{"formula": "Fr4OCl2", "sg": "I4/mmm", "case": "(100)-oriented surface, film thickness 14.5 Å", "xc": "N12", "ionization potential [eV]": 1.81}
{"formula": "YWN3 (yttrium tungsten nitride)", "sg": "Cmcm", "case": "(001)-oriented surface, film thickness 6.0 Å", "xc": "r2SCAN meta-GGA", "surface energy [J/m²]": 1.15}
{"formula": "ZrNiCuAl intermetallic", "sg": "F-43m", "case": "(110)-oriented surface, film thickness 6.5 Å", "xc": "HSE06 hybrid DFT", "work function [eV]": 4.04}
{"formula": "CsPbCl2Br", "sg": "Cmmm", "experimental value": "CsPbCl2Br (alloy, Pnma): band gap = 2.88 eV", "xc": "GGA-PBEsol", "calculated widest gap near the Fermi level [eV]": 1.799, "calculated gap between filled and empty levels [eV]": 1.799}
{"formula": "U3Fe2NiAl3 intermetallic", "sg": "P-62m", "case": "substitutional cadmium on the aluminum site, substitution level 1/9", "xc": "GGA-PBEsol", "remark": "doubtful", "lattice constant a [Å]": 6.583, "lattice constant c [Å]": 3.906, "mean distance from the doped site to its 12 nearest neighbours [Å]": 2.904, "change in volume per atom [%]": 1.184}
{"formula": "YC2 (yttrium dicarbide)", "sg": "C2/m", "case": "substitutional boron on the carbon site (next to 1 C), substitution level 1/16", "xc": "r2SCAN+SOC", "density of states within about 0.4 eV of the Fermi level [states/eV per atom]": 0.193}
{"formula": "D022 TaAl3", "sg": "I4/mmm", "case": "Li substituting for Al (site 1 of 2), 1 in 27", "xc": "r2SCAN meta-GGA", "lattice constant a [Å]": 3.835, "lattice constant c [Å]": 8.513, "mean distance from the doped site to its 12 nearest neighbours [Å]": 2.804, "change in volume per atom [%]": 0.031}
{"formula": "Ti2PdN (titanium palladium nitride)", "sg": "R-3m", "case": "(11-20)-oriented surface, film thickness 7.3 Å", "xc": "HISS", "calculated band gap [eV]": 0.00}
{"formula": "CaVB4 (calcium vanadium boride)", "sg": "P6/mmm", "case": "substitutional manganese on the vanadium site, substitution level 1/4", "xc": "r2SCAN meta-GGA", "substitution energy [eV]": 2.26}
{"formula": "NaCuZrS3 (sodium copper zirconium sulfide)", "sg": "Cmcm", "experimental value": "band gap = 1.4 eV (powder, diffuse reflectance)", "xc": "r2SCAN+rVV10", "calculated widest gap near the Fermi level [eV]": 0.830, "calculated gap between filled and empty levels [eV]": 0.830}
{"formula": "Ba3Sr2In4 intermetallic", "sg": "P-3m1", "case": "(10-11)-oriented surface, film thickness 18.4 Å", "xc": "r2SCAN meta-GGA", "surface energy [J/m²]": 0.55}
{"formula": "BaCuAs", "sg": "P213", "case": "(001) surface, 9.9 Å film", "xc": "DFT-LDA", "calculated smallest direct gap [eV]": 1.016}
{"formula": "VPt14Zn intermetallic", "sg": "P4/mmm", "case": "substitutional nickel on the platinum site (site 1 of 5), substitution level 1/28", "xc": "PET-OMat-S (machine-learned potential)", "substitution energy [eV]": -0.27}
{"formula": "KOsOCl4", "sg": "C2/m", "xc": "rVV10", "lowest optical phonon at the zone centre (negative if imaginary) [cm⁻¹]": 75.38}
{"formula": "MgZrIrIn", "sg": "F-43m", "case": "(110) surface, 9.3 Å film", "xc": "optB86b-vdW", "remark": "doubtful: it includes the strain energy of another functional's geometry", "surface energy [J/m²]": 1.67}
{"formula": "beta-manganese dioxide", "experimental value": "ordered moment = 2.34 μB (rutile, for Mn, neutron scattering)", "xc": "HSE06 hybrid DFT", "largest spin moment on one atom [μB]": 2.540}
{"formula": "NbPtSi (niobium platinum silicide)", "sg": "Pnma", "case": "substitutional cobalt on the platinum site, Co doping level: 12.5%", "xc": "r2SCAN meta-GGA", "lattice constant a [Å]": 6.442, "lattice constant b [Å]": 3.790, "lattice constant c [Å]": 7.341, "mean distance from the doped site to its 4 nearest neighbours [Å]": 2.342, "change in volume per atom [%]": -1.655}
{"formula": "In6Sn intermetallic", "sg": "R-3", "case": "substitutional lead on the tin site, substitution level 1/5", "xc": "HSE06 hybrid DFT", "remark": "doubtful", "density of states within about 0.4 eV of the Fermi level [states/eV per atom]": 0.471}
{"formula": "w-boron nitride", "sg": "P63mc", "case": "substitutional fluorine on the nitrogen site, substitution level 1/36", "xc": "HSE06 hybrid DFT", "remark": "doubtful: it includes the strain energy of another functional's geometry", "substitution energy [eV]": 7.36}
{"formula": "CaAu6Zn6", "sg": "C2/m", "case": "Ga substituting for Zn (site 2 of 2), 1 in 12", "xc": "HSE06 hybrid DFT", "substitution energy [eV]": 0.13}
{"formula": "InSb2O4Br", "sg": "P4/mmm", "case": "neutral antisite antimony on the indium sublattice, 32 atoms per supercell, pure elements as reference", "xc": "GGA-PBEsol", "defect formation energy [eV]": 1.67}
{"formula": "TaFeB4", "sg": "P6/mmm", "case": "(11-20) surface, 4.6 Å film", "xc": "HSE06 hybrid DFT", "spin polarisation near the Fermi level [%]": -2.51, "largest spin moment on one atom [μB]": 2.647}
{"formula": "VW2B2 (vanadium tungsten boride)", "sg": "P4/mbm", "case": "substitutional titanium on the vanadium site, substitution level 1/6", "xc": "r2SCAN meta-GGA", "lattice constant a [Å]": 5.893, "lattice constant c [Å]": 3.135, "mean distance from the doped site to its 4 nearest neighbours [Å]": 2.384, "change in volume per atom [%]": 0.668}
{"formula": "Mg2HfIn", "sg": "P4/mmm", "case": "Nb substituting for Hf, 1 in 8", "xc": "r2SCAN+SOC", "remark": "doubtful: it includes the strain energy of another functional's geometry", "substitution energy [eV]": 0.45}